Computed values

Pt2Ni2GeSi3 (Pm) / PET-OMat-S (machine-learned potential) / G_Hill 64.33 GPa / polycrystalline Young's modulus (Hill) 170.2 GPa
Sn2GeSi5 (Cmm2) / PET-OMAD-S (machine-learned potential) / G_Hill 33.97 GPa / polycrystalline Young's modulus (Hill) 87.54 GPa / Hill-averaged Poisson ratio 0.289 / calculated Vickers hardness (empirical relation) 5.129 GPa / longitudinal wave velocity of the polycrystalline aggregate 5.363 km/s / transverse acoustic velocity vT in polycrystalline form 2.923 km/s
YSc3In2N6 (Cm) / MACE-MPA-0 (machine-learned potential) / G_Hill 109.3 GPa / polycrystalline Young's modulus (Hill) 268.9 GPa / Hill-averaged Poisson ratio 0.230 / longitudinal wave velocity of the polycrystalline aggregate 7.231 km/s / transverse acoustic velocity vT in polycrystalline form 4.282 km/s / θD from the mean sound velocity 608.9 K
HfCoRuSi2 (Cmme) / PET-OMat-S (machine-learned potential) / G_Hill 81.80 GPa / polycrystalline Young's modulus (Hill) 214.1 GPa / Hill-averaged Poisson ratio 0.308 / longitudinal wave velocity of the polycrystalline aggregate 5.716 km/s / transverse acoustic velocity vT in polycrystalline form 3.008 km/s / θD from the mean sound velocity 410.7 K
cubic SrTiO3 (Pm-3m) / LDA / G_Hill 125.2 GPa / polycrystalline Young's modulus (Hill) 310.8 GPa / elastic constant C11 382.1 GPa / elastic constant C12 109.8 GPa / elastic constant C44 118.3 GPa [experiment: shear modulus = 115 GPa, Young's modulus = 285 GPa, C11 = 311.6 GPa (cubic perovskite, single crystal, 295 K, resonant ultrasound spectroscopy), C12 = 102.5 GPa (cubic, single crystal), C44 = 123 GPa (cubic, single crystal)]
RbCdBr3 (Pm-3m) / SevenNet-0 (machine-learned potential) / G_Hill 10.10 GPa / polycrystalline Young's modulus (Hill) 26.83 GPa / elastic constant C11 45.34 GPa / elastic constant C12 16.45 GPa / elastic constant C44 7.92 GPa / Hill-averaged Poisson ratio 0.329
Bi2O2S (I4/mmm) / PBE+D3(BJ) / G_Hill 22.33 GPa / polycrystalline Young's modulus (Hill) 61.83 GPa / elastic constant C11 169.7 GPa / elastic constant C12 75.28 GPa / elastic constant C13 43.42 GPa
Ge5Si7 (P3m1) / MACE-MPA-0 (machine-learned potential) / G_Hill 45.17 GPa / polycrystalline Young's modulus (Hill) 114.0 GPa / elastic constant C11 149.2 GPa / elastic constant C12 50.24 GPa / elastic constant C13 40.06 GPa / elastic constant C33 157.4 GPa